According to LDA, a 2D slab of MoSSe in P63mc, hexagonal (1 layer) has an electron effective mass m* of 0.54 mₑ.
Experiment gives SrTiO3 (I4/mcm) an electron mass of 1.5 m_e (single crystal, quantum oscillations). At the GGA-PBEsol level, antiferrodistortive strontium titanium oxide shows an electron effective mass m* of 0.58 mₑ.